Computed values

| Formula | Space group | Case | measured | Functional | Result |
|---|---|---|---|---|---|
| monoclinic WO$_3$ | P2$_1$/c | shear strain of +1.8% between the [100] and [010] directions | - | PET-MAD-S 1.6 (machine-learned potential) | E(ε) − E(0) 0.494 meV per atom; τ 0.678 GPa |
| hcp Co | P63/mmc | -4.5% biaxial strain in the (0001) plane, other dimensions held | unstrained Co (P63/mmc): ordered moment = 1.71 μB (powder, for Co) | GGA-PBE | density of states N(E) averaged over approximately E$_F$ ± 0.2 eV 0.876 states/eV per atom; Fermi velocity averaged over the Fermi surface 3.500 10⁵ m/s; near-E$_F$ spin polarization -62.78 %; largest on-site spin moment 1.544 μB; E(ε) − E(0) 87.92 meV per atom; mean in-plane normal stress in the tension-positive convention -32.56 GPa |